Calculated properties

Formula	Space group	Case	Theory	Remark	Atomic volume [Å3/atom]	observed
Mg4LaAl3	No. 123	-	MS1	-	24.2	-
AuZn5	No. 65	-	r²SCAN	-	14.7	-
A15 Nb3Sn	-	biaxially strained by +2% in the (001) plane	GGA-PBEsol	-	18.5	unstrained Nb3Sn (Pm-3n): volume 18.64 Å³/atom (diffraction)
Pd5NiGe4	Pm	+1.5% uniaxial strain along [100]	HSE	-	15.4	-
Co4Fe2PtNi3	No. 99	-	MACE-MPA-0 (machine-learned potential)	doubtful: it relaxed to a cell whose proportions differ from the given one's by over 8%	11.8	-
RbUO3Cl	No. 11	-	r²SCAN	-	21.2	volume 20.88 Å³/atom (296 K, diffraction)
gray As	R-3m	-	r²SCAN+D3(BJ)	-	21.6	volume 21.53 Å³/atom (diffraction)
Mg2YSbO6	No. 146	-	DFT-LDA	-	11.4	-
YSn3N4	P63/mmc	-	r²SCAN	-	14.6	-
Ag2In5	No. 12	-	GGA-PBEsol	-	22.4	-
NbCu2Al	No. 123	-	PET-OMat-S (machine-learned potential)	-	14.1	-
CaLaZn	No. 107	+1.6% axial strain in the [100] direction	r²SCAN	-	30.9	-
MgTa5O12	No. 5	-	MACE-MPA-0 (machine-learned potential)	doubtful: it relaxed to a cell whose proportions differ from the given one's by over 8%	13.8	-
Au2MgGeS4	No. 31	-	PET-OMat-S (machine-learned potential)	-	24.1	-
NbVF6	No. 225	-	GGA-PBEsol	not the ground state	15.7	-
RuCuAl3	I4mm	-	r²SCAN	-	13.5	-
CoIrAl2	No. 139	-	PET-OMat-S (machine-learned potential)	-	12.8	-
Cs2PdF3Br	No. 38	biaxially strained by -2.25% in the (001) plane	SevenNet-0+D3(BJ) (machine-learned potential)	-	26.1	-
Si7C	No. 25	-	PET-OMat-S (machine-learned potential)	-	17.5	-
Rb3TaTe4	I-43m	+1.2% biaxial strain in the (001) plane	HSE	-	45.2	-
TlSnSbBr6	P312	-1.2% biaxial strain in the (0001) plane	PET-OMAD-S (machine-learned potential)	-	36.5	-
PbHg2ZnSe4	No. 6	-	GGA-PBEsol	-	29.1	-
KAgO2	No. 47	-	GGA-PBEsol	-	15.6	-
ZrNb2WC4	No. 12	-	HSE	-	11.2	-
LaY2ScP4	Cmmm	-	PET-OMat-S (machine-learned potential)	-	22.9	-
C7H5AtO2	No. 4	-	r²SCAN+rVV10	-	11.9	-
CsAlTe2	No. 71	P = 8 GPa	HSE	-	30.9	-
Ni3AgCuGa3	No. 25	biaxially strained by +1.5% in the (100) plane	r²SCAN	-	13.2	-
CdAsI	P21/m	-1.5% biaxial strain in the (001) plane	r²SCAN+D3(BJ)	-	33.3	-
Y6CdIn5	No. 65	-	GGA-PBEsol	-	25.3	-
WInO4	No. 164	biaxially strained by -1% in the (10-10) plane	HSE	-	18.7	-
Ca2LaPt2PdPb3	Amm2	-	HSE	-	23.9	-